Computed values

Ag2S in Fm-3m was studied in r2SCAN, where its volume equals 19.8 Å³/atom. As measured, Ag2S (P21/c) has a volume of 18.90 Å³/atom (diffraction).

AuAlCl4 in R-3m was studied in r2SCAN+D3(BJ)-ATM+SOC, where its calculated band gap equals 0.00 eV.

Within PBE, VCd2Ge in P4/mmm is found to have a volume of 18.8 Å³/atom.

InGaSeTe in P3m1 was studied in HSE06@PBE (remark: doubtful: the gap is so narrow that the bands may be crossed or inverted), where its calculated band gap equals 0.14 eV.

zinc-blende GaP was studied in PBE (remark: without LO-TO splitting), where its top optical phonon equals 345 cm-1. Measurements on GaP (F-43m) find a highest zone-centre phonon of 367 cm⁻¹ (zinc blende, Raman spectroscopy).

Within LDA, ordered Sn0.125Si0.875C in Pm (sheared by +3% between the [010] and [100] axes) is found to have a mean electron mass of 0.34 m_e.

zinc-blende GaSb in F-43m (uniaxial strain ∥ [001]: +2%) was studied in MACE-MPA-0 (machine-learned potential), where its volume equals 30.0 Å³/atom.

Within HSE06@PBE, ordered ZnSn0.5Ge0.5O3 in R3 (ε_biax = +2.25% in the (0001) plane) is found to have a calculated band gap of 3.32 eV.

Within CHGNet 0.3.0+D3(BJ) (machine-learned potential), a sheet of HfSeO (ε_biax = +0.5% in plane) is found to have a lowest optical phonon at the zone centre (negative if imaginary) of 143.4 cm⁻¹.

Within MACE-MPA-0 (machine-learned potential), CuFeP in P-62m (at 4 GPa) is found to have a volume of 11.3 Å³/atom.

Within LDA, MoVS2Se2 in P3m1 (remark: doubtful: the average over energy may be far from the value at the Fermi level itself, and can even change the other way) is found to have a density of states within about 0.2 eV of the Fermi level of 0.438 states/eV per atom and a spin polarisation near the Fermi level of -19.67 %.

Ti4FeIr2Ni in R-3m was studied in PBEsol, where its density of states within about 0.2 eV of the Fermi level equals 0.822 states/eV per atom, its spin polarisation near the Fermi level equals 17.87 % and its largest spin moment on one atom equals 0.876 μB.